Simulation summary

1. Mo2ReS6 (P3m1, No. 156), +3% biaxial strain in the (0001) plane, other dimensions held: PBE+D3(BJ) density of states within about 0.2 eV of the Fermi level 0.349 states/eV per atom, spin polarisation near the Fermi level 16.55 %, largest spin moment on one atom 0.378 μB, energy relative to the unstrained cell 16.70 meV/atom, mean in-plane stress, positive in tension 5.253 GPa
2. ordered InGa0.5Al0.5O3 (R3, No. 146), -3% biaxial strain in the (0001) plane: SevenNet-0 (machine-learned potential) volume 10.7 Å³/atom
3. HgTe (F-43m): r2SCAN (remark: doubtful) longitudinal speed of sound in a polycrystal 2.752 km/s, transverse speed of sound in a polycrystal 1.320 km/s, elastic Debye temperature 134.5 K; vs measured: longitudinal speed of sound = 2.76 km/s (298 K), Debye temperature = 147.5 K
4. monoclinic NiP2 (C2/c), -0.8% biaxial strain in the (100) plane: PBEsol volume 14.1 Å³/atom; vs measured: unstrained NiP2 (C2/c): volume = 14.59 Å³/atom (diffraction)